Calculated properties

PET-OMAD-S (machine-learned potential) predicts that Au2CuInSn [P3m1] has a single-crystal elastic constant C44 of 21.27 GPa, a Poisson's ratio (Hill) of 0.426, a polycrystalline longitudinal sound velocity of 3.040 km s⁻¹, a polycrystalline shear wave velocity of 1.094 km s⁻¹ and a ΘD (elastic) of 137.7 K. DFT-LDA gives YScN2 [P4/mmm] a single-crystal elastic constant C44 of 147.8 GPa. MACE-MPA-0 (machine-learned potential) gives LiBiO3 [R-3c] a single-crystal elastic constant C44 of 55.81 GPa. SevenNet-0 (machine-learned potential) predicts that In2Pd3Ge [R-3m] has a single-crystal elastic constant C44 of 9.12 GPa, a Poisson's ratio (Hill) of 0.440, a polycrystalline longitudinal sound velocity of 3.832 km s⁻¹, a polycrystalline shear wave velocity of 1.257 km s⁻¹ and a ΘD (elastic) of 163.1 K. PET-OMat-S (machine-learned potential) predicts that HgCd3S3Se [P3m1] has a single-crystal elastic constant C44 of 14.66 GPa. vdW-DF-cx gives Heusler Zn2AgAu a single-crystal elastic constant C44 of 62.56 GPa and a Poisson's ratio (Hill) of 0.403. GFN1-xTB (tight binding) predicts that B2NP [P-6m2] (remark: doubtful: it relaxed to a cell whose proportions differ from the given one's by over 8%) has a single-crystal elastic constant C44 of 4.16 GPa. MACE-MPA-0 (machine-learned potential) gives ordered Ge0.5Si0.5O2 [P-421m] a single-crystal elastic constant C44 of 181.8 GPa. MACE-MPA-0 (machine-learned potential) predicts that ScGaN2 [R-3m] (on the lattice of InGaN2) has a single-crystal elastic constant C44 of 38.56 GPa, a Poisson's ratio (Hill) of 0.346, a polycrystalline longitudinal sound velocity of 6.116 km s⁻¹, a polycrystalline shear wave velocity of 2.968 km s⁻¹ and a ΘD (elastic) of 442.4 K. PET-OMat-S (machine-learned potential) gives Ca2TiMnO6 [P4/mmm] a single-crystal elastic constant C44 of 95.05 GPa, a Poisson's ratio (Hill) of 0.238, a polycrystalline longitudinal sound velocity of 8.562 km s⁻¹, a polycrystalline shear wave velocity of 5.017 km s⁻¹ and a ΘD (elastic) of 738.0 K. MACE-MPA-0 (machine-learned potential) predicts that Mg2TiGeO6 [R3] has a single-crystal elastic constant C44 of 69.94 GPa, a Poisson's ratio (Hill) of 0.278, a polycrystalline longitudinal sound velocity of 7.932 km s⁻¹, a polycrystalline shear wave velocity of 4.401 km s⁻¹ and a ΘD (elastic) of 669.5 K. PET-OMat-S (machine-learned potential) gives AlGaSc2N4 [R3m] a single-crystal elastic constant C44 of 107.8 GPa, a Poisson's ratio (Hill) of 0.247, a polycrystalline longitudinal sound velocity of 8.682 km s⁻¹, a polycrystalline shear wave velocity of 5.035 km s⁻¹ and a ΘD (elastic) of 764.0 K. PET-MAD-S 1.6 (machine-learned potential) gives CsAgF2 [R-3m] a single-crystal elastic constant C44 of 13.50 GPa, a Poisson's ratio (Hill) of 0.404, a polycrystalline longitudinal sound velocity of 3.113 km s⁻¹, a polycrystalline shear wave velocity of 1.247 km s⁻¹ and a ΘD (elastic) of 156.1 K. PET-OMat-S (machine-learned potential) gives Zr2Nb3N5 [I4/mmm] a single-crystal elastic constant C44 of 60.14 GPa, a Poisson's ratio (Hill) of 0.331, a polycrystalline longitudinal sound velocity of 7.227 km s⁻¹, a polycrystalline shear wave velocity of 3.636 km s⁻¹ and a ΘD (elastic) of 537.7 K. SevenNet-l3i5 (machine-learned potential) gives AgLiTaNbO6 [R3] a single-crystal elastic constant C44 of 24.06 GPa, a Poisson's ratio (Hill) of 0.342, a polycrystalline longitudinal sound velocity of 4.659 km s⁻¹, a polycrystalline shear wave velocity of 2.281 km s⁻¹ and a ΘD (elastic) of 333.1 K. SevenNet-l3i5 (machine-learned potential) gives Nb3TaIn2Ge4Sb2 [I4mm] a single-crystal elastic constant C44 of 33.82 GPa, a Poisson's ratio (Hill) of 0.357, a polycrystalline longitudinal sound velocity of 4.503 km s⁻¹, a polycrystalline shear wave velocity of 2.125 km s⁻¹ and a ΘD (elastic) of 265.1 K. PET-OMat-S (machine-learned potential) gives CoRuSi4 [R-3m] a single-crystal elastic constant C44 of 67.82 GPa, a Poisson's ratio (Hill) of 0.371, a polycrystalline longitudinal sound velocity of 6.378 km s⁻¹, a polycrystalline shear wave velocity of 2.886 km s⁻¹ and a ΘD (elastic) of 401.5 K. PET-OMat-S (machine-learned potential) gives InYN2 [R-3m] (keeping the ScInN2 lattice) a single-crystal elastic constant C44 of 107.1 GPa, a Poisson's ratio (Hill) of 0.306, a polycrystalline longitudinal sound velocity of 7.174 km s⁻¹, a polycrystalline shear wave velocity of 3.794 km s⁻¹ and a ΘD (elastic) of 547.3 K. MS2 predicts that fcc Cu has a single-crystal elastic constant C44 of 117.7 GPa, a Poisson's ratio (Hill) of 0.337, a polycrystalline longitudinal sound velocity of 5.524 km s⁻¹, a polycrystalline shear wave velocity of 2.736 km s⁻¹ and a ΘD (elastic) of 409.6 K. In the lab, it shows a C44 of 75.39 GPa (single crystal, 300 K), a Poisson's ratio of 0.35 (298 K), a longitudinal speed of sound of 4700 m/s (typical value), a transverse speed of sound of 2.25 km/s (torsion wave in bar) and a Debye temperature of 343 K (calorimetric, low temperature). SevenNet-l3i5 (machine-learned potential) gives HfAl4C4 [P-3m1] a single-crystal elastic constant C44 of 111.9 GPa, a Poisson's ratio (Hill) of 0.224, a polycrystalline longitudinal sound velocity of 7.992 km s⁻¹, a polycrystalline shear wave velocity of 4.766 km s⁻¹ and a ΘD (elastic) of 689.3 K. MACE-MPA-0 (machine-learned potential) predicts that SnMg2SiO6 [R3] has a single-crystal elastic constant C44 of 65.49 GPa, a Poisson's ratio (Hill) of 0.269, a polycrystalline longitudinal sound velocity of 7.567 km s⁻¹, a polycrystalline shear wave velocity of 4.257 km s⁻¹ and a ΘD (elastic) of 647.0 K. MACE-MPA-0 (machine-learned potential) predicts that NiTiSi4 [P4/mmm] has a single-crystal elastic constant C44 of 89.95 GPa, a Poisson's ratio (Hill) of 0.276, a polycrystalline longitudinal sound velocity of 7.517 km s⁻¹, a polycrystalline shear wave velocity of 4.183 km s⁻¹ and a ΘD (elastic) of 564.0 K. PET-OMAD-S (machine-learned potential) gives Lu2Ba3S6 [I4/mmm] a single-crystal elastic constant C44 of 7.72 GPa. SevenNet-l3i5 (machine-learned potential) predicts that NaNb4O5F [P4/mmm] has a single-crystal elastic constant C44 of 24.06 GPa, a Poisson's ratio (Hill) of 0.330, a polycrystalline longitudinal sound velocity of 6.349 km s⁻¹, a polycrystalline shear wave velocity of 3.198 km s⁻¹ and a ΘD (elastic) of 448.9 K. PET-MAD-S 1.6 (machine-learned potential) gives ordered Sn0.1Ge0.2Si0.7 [R3m] a single-crystal elastic constant C44 of 39.93 GPa. SevenNet-l3i5 (machine-learned potential) gives AlBi2ScO6 [R3] a single-crystal elastic constant C44 of 49.10 GPa, a Poisson's ratio (Hill) of 0.281, a polycrystalline longitudinal sound velocity of 4.855 km s⁻¹, a polycrystalline shear wave velocity of 2.679 km s⁻¹ and a ΘD (elastic) of 381.4 K. GGA-PBE gives β-AlNi a single-crystal elastic constant C44 of 117.8 GPa, a Poisson's ratio (Hill) of 0.307, a polycrystalline longitudinal sound velocity of 6.601 km s⁻¹, a polycrystalline shear wave velocity of 3.480 km s⁻¹ and a ΘD (elastic) of 504.2 K. Experimentally, it has a C44 of 116 GPa and a Poisson's ratio of 0.313 (298 K). GGA-PBE predicts that B2 AlRu [Pm-3m] has a single-crystal elastic constant C44 of 124.1 GPa, a Poisson's ratio (Hill) of 0.274, a polycrystalline longitudinal sound velocity of 6.642 km s⁻¹, a polycrystalline shear wave velocity of 3.703 km s⁻¹ and a ΘD (elastic) of 514.0 K. As measured, it has a Poisson's ratio of 0.28 (polycrystal, experimental column of Table 8). LAK predicts that bcc Mo has a single-crystal elastic constant C44 of 92.23 GPa, a Poisson's ratio (Hill) of 0.299, a polycrystalline longitudinal sound velocity of 6.360 km s⁻¹, a polycrystalline shear wave velocity of 3.402 km s⁻¹ and a ΘD (elastic) of 446.0 K. When it is measured, the C44 is 109 GPa (bcc, single crystal), the Poisson's ratio is 0.31 (bcc, 298 K), the longitudinal speed of sound is 6485 m/s (bcc, polycrystal), the transverse speed of sound is 3.569 km/s (cubic, 0 K) and the Debye temperature is 380 K (bcc, mean value). MACE-MPA-0 (machine-learned potential) predicts that GaSc2YN4 [R-3m] has a single-crystal elastic constant C44 of 93.89 GPa, a Poisson's ratio (Hill) of 0.270, a polycrystalline longitudinal sound velocity of 7.609 km s⁻¹, a polycrystalline shear wave velocity of 4.270 km s⁻¹ and a ΘD (elastic) of 621.0 K. GGA-PBE gives TaMnNiAl [F-43m] a single-crystal elastic constant C44 of 110.1 GPa, a Poisson's ratio (Hill) of 0.345, a polycrystalline longitudinal sound velocity of 5.390 km s⁻¹, a polycrystalline shear wave velocity of 2.623 km s⁻¹ and a ΘD (elastic) of 369.5 K. MACE-MPA-0 (machine-learned potential) gives Al2BiLuO6 [P4/mmm] a single-crystal elastic constant C44 of 128.9 GPa.